Computed values

- pyrochlore La2O7Ti2 (No. 227): HSE mean atomic volume 12.8 Å³ per atom; vs measured: La2O7Ti2 (P21): volume 12.65 Å³/atom (diffraction)
- Rh4Sb3Sn (No. 6): r2SCAN+rVV10 mean atomic volume 18.3 Å³ per atom
- Sc2Ni6Ge (C2/m): r²SCAN mean atomic volume 13.2 Å³ per atom
- FeCo5 (P-62m): r²SCAN mean atomic volume 10.9 Å³ per atom
- CaP2Sn2 (No. 194): r2SCAN+rVV10 mean atomic volume 28.7 Å³ per atom
- As2CaNi2 (No. 139): r2SCAN+rVV10 mean atomic volume 16.1 Å³ per atom
- CdZnGe2P4 (I-4): r²SCAN mean atomic volume 21.1 Å³ per atom
- Co6FeMn5 (No. 65): r²SCAN mean atomic volume 11.4 Å³ per atom
- ScIr2Ga7 (I4/mmm): r2SCAN+rVV10 mean atomic volume 16.8 Å³ per atom
- TiCrAs (P-62m): GGA-PBEsol mean atomic volume 13.6 Å³ per atom
- B3NTi3 (No. 63): r²SCAN mean atomic volume 9.4 Å³ per atom
- OSeSrZn (No. 186): r2SCAN+rVV10 mean atomic volume 20.4 Å³ per atom
- CsCu3S2 (No. 164): r²SCAN mean atomic volume 27.3 Å³ per atom
- NiO3Sn (No. 148): r2SCAN+U mean atomic volume 11.2 Å³ per atom
- CRe2SiY (No. 63): r²SCAN mean atomic volume 15.5 Å³ per atom
- BiNaO2 (No. 15): r2SCAN+rVV10 mean atomic volume 15.1 Å³ per atom; vs measured: volume 15.60 Å³/atom (diffraction)
- I6SnZr (No. 163): r2SCAN+rVV10 mean atomic volume 41.3 Å³ per atom
- Gd2Ni3Si (No. 194): r2SCAN+rVV10 mean atomic volume 15.5 Å³ per atom
- BiBr4Li (No. 12): r2SCAN+D4 mean atomic volume 30.5 Å³ per atom
- HfNZr2 (No. 36): r²SCAN mean atomic volume 17.9 Å³ per atom
- Ga5Ni2Y (No. 71): GGA-PBEsol mean atomic volume 15.7 Å³ per atom
- CoCu2O4 (No. 227): r2SCAN+U+rVV10 mean atomic volume 10.0 Å³ per atom
- CsP3Zn4 (No. 123): r²SCAN mean atomic volume 21.4 Å³ per atom; vs measured: volume 21.56 Å³/atom (200 K, diffraction)
- CsDyO2 (No. 194): r²SCAN mean atomic volume 18.4 Å³ per atom
- Ga2O9V4 (No. 165): r²SCAN mean atomic volume 9.9 Å³ per atom
- S5W (No. 63): rev-vdW-DF2 mean atomic volume 20.4 Å³ per atom
- Cs2Ti5O11 (C2/m): r2SCAN+U mean atomic volume 15.8 Å³ per atom
- O28OsSc8Si7 (No. 8): r2SCAN0 mean atomic volume 11.6 Å³ per atom
- Ba3O26Si4Ta6 (No. 189): HSE mean atomic volume 14.0 Å³ per atom; vs measured: volume 13.91 Å³/atom (diffraction)
- AgAsIn2Se2 (No. 119): HSE06+D3 mean atomic volume 27.1 Å³ per atom
- AgO4ScSr2 (No. 123): r²SCAN mean atomic volume 16.8 Å³ per atom
- RhCuGa2 (Fm-3m): r²SCAN mean atomic volume 13.4 Å³ per atom